Computed values

compound; space group; system; functional; remark; result; observed
LaGaTe₂; Cmcm, #63; (111) face; r2SCAN+rVV10; -; specific surface energy 0.6 J m-2; -
thenardite-type cadmium orthosilicate; -; -; G0W0 with the Bethe-Salpeter equation (from r2SCAN); estimated for the indirect exciton, with the direct one at 3.61 eV; calculated optical energy gap from BSE on top of G0W0 3.47 eV; -
lithium cuprate (Li₂CuO₂); Immm, #71; -; r2SCAN+U; -; volume 10 Å³/atom; volume = 9.85 Å³/atom (diffraction)
HfTi₄N₄; I4/m, #87; (001) face; RPBE; on (001), C next to Hf and Ti, O to Ti; "activation barrier Ea for CO(ads) dissociation calculated with the RPBE functional 0.76 eV; DFT-RPBE transition state energy for dissociative chemisorption of CO -1.57 eV; E_ads(dissociated CO, adjacent fragments, RPBE) -2.66 eV"; -
AgCdInS₃; Cc, #9; -; DFT-HSE06; -; calculated bandgap energy 1.7 eV; -
Rb2SnO2S; Cmcm; (010) surface, against: Si; r2SCAN+rVV10; -; "semilocal IP 5.48 eV; χ (semilocal DFT) 2.73 eV"; -
TiV2O7; Pa-3; -; r2SCAN+U; -; "elastic shear modulus 38 GPa; elastic modulus (E) 96 GPa"; -
MgHgSe₂; I4̄2d, #122; -; r2SCAN+rVV10; -; enthalpy of formation -0.8 eV per atom; -